Simulation summary

With LDA, we obtain for Pt3AgCu4 [Pmm2] (remark: doubtful: it includes the strain energy of another functional's geometry) a heat of formation of -0.04 eV/atom.
With PET-OMat-S (machine-learned potential), we obtain for Fe$_{4}$ZnGa [C2/m, monoclinic] a heat of formation of -0.06 eV/atom.
With r²SCAN+D3(BJ), we obtain for a sheet of HfTaSnSe6 [Cm] (1 layer) a heat of formation of -0.85 eV/atom.
Calculations on LuAu$_{4}$ [I4/m, tetragonal] with r2SCAN yield a heat of formation of -0.62 eV/atom.
With LAK, we obtain for Mg6Bi2N [Fm-3m] a heat of formation of -0.22 eV/atom.
With PBEsol+D3(BJ), we obtain for LiHg$_{2}$GaTe$_{4}$ [I$\bar{4}$2m, tetragonal] a heat of formation of -0.30 eV/atom.
With r2SCAN, we obtain for Ag$_{7}$In$_{2}$Sn [Cm, monoclinic] a heat of formation of 0.00 eV/atom.
With AM05, we obtain for LiBaBiI$_{3}$Cl$_{3}$ [P1, triclinic] (remark: doubtful: it includes the strain energy of another functional's geometry) a heat of formation of -1.40 eV/atom.
Calculations on RbTlO [C2/m, monoclinic] with PBEsol yield a heat of formation of -0.96 eV/atom.
Calculations on MoRu$_{4}$Ni$_{3}$ [Pmm2, orthorhombic] with r²SCAN+rVV10 yield a heat of formation of 0.13 eV/atom.
Calculations on Mg$_{4}$Zn$_{4}$SeTe$_{7}$ [Pmm2, orthorhombic] with HSE06 yield a heat of formation of -0.85 eV/atom.
Experiment gives SiS2 (Ibam) a formation enthalpy of -250 kJ/mol (298 K, thermochemical tables). With HSE06, we obtain for tetragonal silicon(IV) sulfide a heat of formation of -0.70 eV/atom.
With LDA, we obtain for K$_{3}$RbNa$_{2}$Ir$_{2}$Br$_{12}$ [Cm, monoclinic] (remark: doubtful: it includes the strain energy of another functional's geometry) a heat of formation of -1.49 eV/atom.
Calculations on MgYCo$_{4}$ [F$\bar{4}$3m, cubic] with r2SCAN yield a heat of formation of -0.10 eV/atom.
Calculations on Sc$_{8}$TeS$_{3}$ [I4mm, tetragonal] with r2SCAN yield a heat of formation of -1.19 eV/atom.
Calculations on TiIrCoGe [I$\bar{4}$m2, tetragonal] with PBEsol yield a heat of formation of -0.60 eV/atom.
Calculations on YScIr$_{6}$B [F$\bar{4}$3m, cubic] with TM yield a heat of formation of -0.65 eV/atom.
Calculations on Ni$_{2}$Cu$_{7}$ [P$\bar{6}$2m, hexagonal] with optB88-vdW (remark: doubtful: it includes the strain energy of another functional's geometry) yield a heat of formation of 0.07 eV/atom.
Calculations on MgZr$_{3}$Co$_{2}$ [P4/mmm, tetragonal] with PBEsol yield a heat of formation of -0.16 eV/atom.
With MACE-MPA-0+D3(BJ) (machine-learned potential), we obtain for Ca$_{2}$PbI$_{6}$ [P$\bar{3}$1m, trigonal] a heat of formation of -1.65 eV/atom.
Measurements on MgSO4 (Cmcm) find a formation enthalpy of -1284.9 kJ/mol, or -2.2195 eV/atom (298 K). Calculations on anhydrous magnesium sulfate [I4$_{1}$/amd, tetragonal] with LAK (remark: doubtful: it includes the strain energy of another functional's geometry) yield a heat of formation of -2.14 eV/atom.
With PBEsol, we obtain for Sr$_{2}$Ir$_{2}$Si$_{5}$Ge [Amm2, orthorhombic] a heat of formation of -0.65 eV/atom.
With r²SCAN+D3(BJ)-ATM, we obtain for TaAs [P63/mmc] a heat of formation of -0.55 eV/atom.
Calculations on V$_{4}$AuAlC$_{2}$ [P$\bar{6}$m2, hexagonal] with HSE06 (remark: doubtful: it includes the strain energy of another functional's geometry) yield a heat of formation of -0.55 eV/atom.